Simulation summary

Crystal	Space group	Case	Theory	Result	measured
C5Si7	P3m1, no. 156	-	r2SCAN+D3(BJ)	DOS within ~0.4 eV of E_F 0.161 states/eV per atom	-
L12 PdCu3	Pm-3m, no. 221	+1% equibiaxial strain in (001)	PET-OMat-S (machine-learned potential)	V/N 12.8 Å^3/atom	unstrained PdCu3 (Pm-3m): volume 12.56 Å³/atom (diffraction)